r²SCAN+rVV10 predicts that diarsenic triselenide (P2_1/m) has an atomic volume of 23.9 Å^3/atom. When As2Se3 (P21/c) is measured, the volume is 25.93 Å³/atom (diffraction).
r²SCAN+rVV10 with HSE06 band edges gives Te vacancy in stannite Cu2ZnSiTe4 (I-42m) (in the growth that favours it most) (remark: further charges may be stable) a defect formation energy of the 0 charge state for E_F at the valence band edge of 2.51 eV, a defect formation energy of the -2 charge state for E_F at the valence band edge of 4.08 eV, a defect formation energy of the -3 charge state for E_F at the valence band edge of 5.56 eV and a defect formation energy of the -4 charge state for E_F at the valence band edge of 6.95 eV.
r²SCAN+rVV10 gives a random substitutional alloy of MoTe0.233Se1.767 (P6_3/mmc) an enthalpy of mixing of 7.0 meV/atom, an alloy interaction parameter of 0.102 eV per shared site, a calculated density of 6.88 g/cm³ and an excess volume relative to Vegard's law of 0.7 %.
r²SCAN+rVV10 gives the (001) BiSrLi surface (Pnma) (outermost layer Sr, subsurface Bi) an outward displacement of the outermost Sr atoms relative to the slab centre of -0.21 Å.
DFT-HSE06 predicts that P on Si's site next to P on Si's site in Si2N2O (Cmc21) (remark: shallow levels aren't counted) has a most positive stable charge state of 2 e.
DFT-HSE06 predicts that the vacancy-fluorine pair (Vac(In)–F(i)) in cubic diindium trioxide (remark: v_In–F_i(-2) can rearrange into a lower defect; the host may rearrange around v_In–F_i(-2); v_In–F_i(-4) may not be converged; v_In–F_i can rearrange into a lower defect; at or just beyond a band edge in HSE06) has an E(-2/-4) - E_VBM of 2.68 eV and an E_CBM - E(-2/-4) of -0.07 eV.
r²SCAN with HSE06 band edges gives nitrogen substituting for tellurium in Zn8TeSe7 (F-43m) (growth conditions most conducive to defect formation) a defect formation energy of the +1 charge state for E_F at the valence band edge of 2.94 eV, a defect formation energy of the 0 charge state for E_F at the valence band edge of 2.25 eV and a defect formation energy of the -1 charge state for E_F at the valence band edge of 2.35 eV.
DFT-r2SCAN predicts that the (110) Pt4RhNb surface (Cmmm) (outermost layer half a plane of Rh, subsurface Pt) has an outward displacement of the outermost Rh atoms relative to the slab centre of -0.25 Å.